We ran MACE-MPA-0 (machine-learned potential) on Sr$_{2}$IrO$_{2}$S$_{2}$ in Imm2 (remark: without LO-TO splitting) and found that its highest-frequency Γ mode without LO–TO splitting is 578 cm-1.
When SiGe in R-3m (-1% biaxial strain in the (11-20) plane) is calculated with DFT-LDA (remark: without LO-TO splitting), the highest-frequency Γ mode without LO–TO splitting is 490 cm-1. In experiments on Si0.5Ge0.5 (diamond-type random alloy, Fd-3m), the highest zone-centre phonon is 490 cm⁻¹ (film, 300 K, Raman scattering).